Calculated properties

We ran rMS-RPBEl on AgPd₂Zn in P4/mmm, tetragonal (started as Cmmm) and found that its N(E) within ~0.2 eV of E_F is 0.191 states/eV per atom, its average Fermi velocity is 7.670 10⁵ m/s and its energy relative to the Fm3̄m phase is 9.17 meV/atom.

We ran DFT (LDA) on CsCl-type FeAl (+0.8% biaxial strain in the (111) plane) and found that its N(E) within ~0.2 eV of E_F is 1.191 states/eV per atom, its average Fermi velocity is 3.054 10⁵ m/s, its near-E_F spin polarization is -59.04 % and its maximum atom-resolved spin moment is 0.631 μ_B. In experiments on unstrained FeAl (Pm-3m), the ordered moment is 0 μB (for Fe).

We ran BEEF-vdW on B20 RhSn (at 3 GPa) and found that its N(E) within ~0.2 eV of E_F is 0.313 states/eV per atom.

When LuFe2CoC in P4/mmm is calculated with DFT-HSE06, the N(E) within ~0.2 eV of E_F is 0.311 states/eV per atom, the near-E_F spin polarization is -75.31 % and the maximum atom-resolved spin moment is 2.745 μ_B.

We ran DFT (LDA) on Na₂AgPd₃Al₄ in P4̄m2, tetragonal and found that its N(E) within ~0.2 eV of E_F is 0.374 states/eV per atom.

When Ti3SiO in Pm-3m is calculated with DFT-PBEsol, the N(E) within ~0.2 eV of E_F is 1.479 states/eV per atom, the polycrystalline shear modulus in the Voigt-Reuss-Hill approximation is 12.50 GPa, the modulus of elasticity (Hill average) is 36.65 GPa, the elastic stiffness c11 is 199.9 GPa, the elastic stiffness c12 is 171.1 GPa and the elastic stiffness c44 is 11.37 GPa.

We ran r²SCAN+SOC on W₃Au in Pm3̄n, cubic (+0.8% uniaxial strain along [111]) (remark: doubtful) and found that its N(E) within ~0.2 eV of E_F is 0.647 states/eV per atom.

When Y3ScGeBiSe2 in Pm is calculated with DFT-r2SCAN, the N(E) within ~0.2 eV of E_F is 0.273 states/eV per atom.